* SnGe (Pmma): MS2 average volume per atom 28.5 Å3/atom
* Ru<sub>5</sub>Ga<sub>3</sub> (No. 65): MACE-MPA-0 (machine-learned potential) average volume per atom 14.1 Å3/atom
* TiIrSi (No. 62): PET-MAD-S 1.6 (machine-learned potential) average volume per atom 14.5 Å3/atom
* Fe<sub>3</sub>Co<sub>2</sub>Pt<sub>6</sub>Ni (No. 38), at 3 GPa: EAM (force field) average volume per atom 12.6 Å3/atom
* delafossite PdCoO<sub>2</sub> (No. 166), -1% uniaxial strain along [0001]: HSE06 average volume per atom 10.1 Å3/atom
* HfZrCo2B6 (C2/m): r²SCAN average volume per atom 9.2 Å3/atom
* Mg<sub>4</sub>IrPtAl<sub>2</sub> (No. 187): HSE06 average volume per atom 17.5 Å3/atom
* Y<sub>3</sub>Au<sub>2</sub>Cu<sub>3</sub> (No. 189): SG4 average volume per atom 19.9 Å3/atom
* In<sub>2</sub>AlN<sub>3</sub> (No. 156), +1% uniaxial strain along [0001]: PBEsol average volume per atom 13.8 Å3/atom
* BaZnGa2 (Cmcm): PBEsol average volume per atom 23.2 Å3/atom
* Zr2Se3Te (P-6m2): r²SCAN+D3(BJ) average volume per atom 26.6 Å3/atom
* Nb2Co (P-3m1), -3% biaxial strain in the (0001) plane: WC average volume per atom 14.7 Å3/atom
* CoRu2 (Cmcm): HSE03 average volume per atom 12.3 Å3/atom
* NiAs-type NbS, -3% uniaxial strain along [1-100]: r²SCAN average volume per atom 15.4 Å3/atom [measured: unstrained NbS (P63/mmc): volume = 15.42 Å³/atom (diffraction)]
* PdTl<sub>6</sub> (No. 123): SOGGA average volume per atom 26.1 Å3/atom
* Zr2S2SeTe (P21/m): PBEsol average volume per atom 25.8 Å3/atom